Calculated properties

compound & space group & theory & result & measured \\
\hline
AlCoMn & P4/nmm, #129 & MACE-MPA-0 (machine-learned potential) & elastic constant C$_{44}$ 144.6 GPa; ν (Hill average) 0.255; speed of sound (longitudinal, polycrystalline) 6.610 km s⁻¹; shear sound speed (polycrystalline) 3.790 km s⁻¹; θ$_D$^el 555.4 K & - \\
Pd$_3$V & P6$_3$/mmc, #194 & MEAM (force field) & elastic constant C$_{44}$ 51.17 GPa; ν (Hill average) 0.367; speed of sound (longitudinal, polycrystalline) 5.370 km s⁻¹; shear sound speed (polycrystalline) 2.458 km s⁻¹; θ$_D$^el 338.2 K & Pd3V (I4/mmm): longitudinal speed of sound 5.14 km/s (by ultrasonic measurement, on a polycrystal), transverse speed of sound 2.66 km/s (by ultrasonic measurement, on a polycrystal) \\
Sr$_3$BaSb$_2$O & I4mm, #107 & HSE06 & elastic constant C$_{44}$ 23.08 GPa; ν (Hill average) 0.223; speed of sound (longitudinal, polycrystalline) 3.889 km s⁻¹; shear sound speed (polycrystalline) 2.321 km s⁻¹; θ$_D$^el 240.9 K & - \\
GaAl$_3$Cd$_4$As$_4$S$_4$ & R3m, #160 & SevenNet-0 (machine-learned potential) & elastic constant C$_{44}$ 12.67 GPa; ω$_{max}$(Γ) of the simulation cell 363.0 cm-1; mixing enthalpy with respect to R3m CdGaAsS and R3m CdAlAsS -1.882 meV/atom; ν (Hill average) 0.349; speed of sound (longitudinal, polycrystalline) 4.259 km s⁻¹; shear sound speed (polycrystalline) 2.049 km s⁻¹ & - \\